Calculated properties

DFT-r2SCAN gives a (010) slab of ordered W0.75Mo0.25 in Cmmm (4.5 Å film) an E_vac − E_F of 4.60 eV. DFT (LDA) predicts that V_{Co} (q = 0) in TiCoNi2Si2 in Pmc21 (24-atom cell) has an electronic DOS in a window of about ±0.4 eV centered on the Fermi energy of 0.758 states/eV per atom. DFT-r2SCAN gives a nanosheet of alpha-germanium selenide (2 layers) a calculated min. direct gap of 1.234 eV. In experiments on GeSe (Pnma), the smallest direct gap is 1.52 eV (nanostructure, 4 layers, diffuse reflectance). DFT-PBE gives a neutral Ge-on-Si antisite in Ge5Si in Cm (under +1.5% of biaxial strain in the (11-20) plane ({110} on the underlying cubic axes), 24-atom cell) a mean outward relaxation of the nearest neighbours around the defect of 0.038 angstrom and a max. displacement of host atoms of 0.045 angstrom. DFT-PBEsol predicts that a (110) slab of cubic potassium antimonide in Fm-3m (8.9 Å film) has a calculated band gap E_g of 0.16 eV. In the lab, K3Sb (cubic, Fm-3m) shows a band gap of 1.4 eV (p-type). WC gives a (010) slab of LiCoF4 in P21/c (7.2 Å film) (remark: not the ground state; doubtful: it includes the strain energy of another functional's geometry) a surface energy per unit area of 0.47 J m-2. DFT-PBE predicts that a (110) slab of Heusler LiNi2Sn (6.4 Å film) has an electronic DOS in a window of about ±0.2 eV centered on the Fermi energy of 0.609 states/eV per atom. HSE06@PBE predicts that B8 magnesium telluride has a calculated largest energy gap near the Fermi level of 1.496 eV and a calculated gap between the highest occupied and lowest unoccupied levels of 1.496 eV. In the lab, MgTe (F-43m) shows a band gap of 3.5 eV (quoted in the Experimental column of Table 1). SevenNet-l3i5 (machine-learned potential) gives Al3Ga3PN5 in P1 a polycrystalline longitudinal sound velocity of 7.447 km/s, a S-wave velocity of the polycrystalline material of 4.040 km/s and a Debye characteristic temperature from elastic data of 580.4 K. MACE-MPA-0+D3(BJ) (machine-learned potential) predicts that ordered InSe0.5S0.5 in P63mc has a VRH shear modulus G of 19.76 GPa, an isotropic Young's modulus in the Voigt–Reuss–Hill (VRH) scheme of 49.96 GPa, an elastic modulus C11 of 76.57 GPa, an elastic modulus C12 of 28.96 GPa, an elastic modulus C13 of 15.09 GPa and an elastic modulus C33 of 54.71 GPa. DFT-PBEsol predicts that a (110) slab of ordered Hf0.5Ti0.5Si2 in F222 (8.5 Å film) has an E_vac − E_F of 4.17 eV. DFT-PBEsol predicts that a (11-20) slab of ordered Ge0.25Si0.75 in R3m (15.5 Å film, hydrogen-capped) has an EA of 3.78 eV.